First-principles data

Calculations on Rb2CuAgZn2Se4 (space group C2/m) (-2.4% uniaxial strain along [100]) with r²SCAN yield a lattice parameter a of 13.62 Å, a cell length b of 6.089 Å, a lattice parameter c of 6.425 Å, a volumetric mass density of 4.918 g/cm³, an average nearest-neighbor distance of 2.628 Å and a min. Rb–1NN distance of 3.530 Å.

With r²SCAN, we obtain for RbNaSe (space group P4/nmm) a lattice parameter a of 4.870 Å, a lattice parameter c of 7.856 Å, a volumetric mass density of 3.341 g/cm³ and an average nearest-neighbor distance of 3.116 Å.

As measured, WB2 (P63/mmc) has a = 2.983, c = 13.879 Å (X-ray diffraction). As measured, WB2 (hexagonal) has a density of 12.75 g/cm³. Calculations on hP12-tungsten diboride (space group P63/mmc) with r²SCAN yield a lattice parameter a of 3.010 Å, a lattice parameter c of 13.97 Å, a volumetric mass density of 12.45 g/cm³ and an average nearest-neighbor distance of 1.936 Å.

Calculations on Ge5Si (space group I-4m2) (-0.8% biaxial strain in the (001) plane) with HSE06 yield a lattice parameter a of 3.947 Å, a lattice parameter c of 16.98 Å, a volumetric mass density of 4.911 g/cm³, an average nearest-neighbor distance of 2.422 Å, a min. Ge–1NN distance of 2.404 Å and a maximum first-shell bond length around germanium of 2.443 Å.

Experimentally, Hf2Ni (I4/mcm) has a = 6.405, c = 5.252 Å. Calculations on Hf2Ni (space group I4/mcm) with r²SCAN yield a lattice parameter a of 6.375 Å, a lattice parameter c of 5.232 Å, a volumetric mass density of 12.98 g/cm³ and an average nearest-neighbor distance of 2.683 Å.

Calculations on Sc2SeS (space group R-3m) with r²SCAN yield a lattice parameter a of 3.763 Å, a lattice parameter c of 18.61 Å, a volumetric mass density of 4.387 g/cm³ and an average nearest-neighbor distance of 2.619 Å.

With r²SCAN, we obtain for PtPdCuSn (space group I-4m2) a lattice parameter a of 4.050 Å, a lattice parameter c of 7.516 Å, a volumetric mass density of 13.03 g/cm³ and an average nearest-neighbor distance of 2.762 Å.

With r²SCAN, we obtain for ZnPt2In (space group Pmm2) (-0.5% biaxial strain in the (010) plane) a lattice parameter a of 2.887 Å, a cell length b of 4.653 Å, a lattice parameter c of 4.756 Å, a volumetric mass density of 14.82 g/cm³, an average nearest-neighbor distance of 2.734 Å and a min. In–1NN distance of 2.761 Å.